DFT-PBEsol predicts that Ta5Sb (Cmmm) has a volume of 18 Å³/atom. DFT-r2SCAN predicts that 15R-zinc sulfide (under uniaxial strain of +0.75% in the [0001] direction) has a volume of 20 Å³/atom. When unstrained ZnS (15-layer polytype, R3m) is measured, the volume is 19.85 Å³/atom (diffraction). PET-OMat-S (machine-learned potential) gives Ni2NbGe2 (I4/mmm) a formation energy of -0.2 eV/atom. MACE-MPA-0 (machine-learned potential) predicts that Cd3Y2O6 (R3m) has a shear modulus (Hill average) of 27.35 GPa, a Young's modulus (Hill average) of 75.48 GPa, an elastic constant C11 of 160.5 GPa, an elastic constant C12 of 107.6 GPa, an elastic constant C13 of 67.37 GPa and an elastic constant C33 of 147.8 GPa.